Computed values

[HSE] Al2CTe (space group I-42d, No. 122): computed band gap = 1.40 eV
[r2SCANh] Hf8Sn7O32C (space group Fmmm, No. 69): computed band gap = 3.55 eV
[HSE] Y2GaP (space group Cmcm): computed band gap = 0.00 eV
[HSE] NbBiO4 (space group Pnna, No. 52): computed band gap = 4.31 eV; vs measured: optical gap 3.08 eV (at an unstated temperature, by diffuse reflectance, on a polycrystal)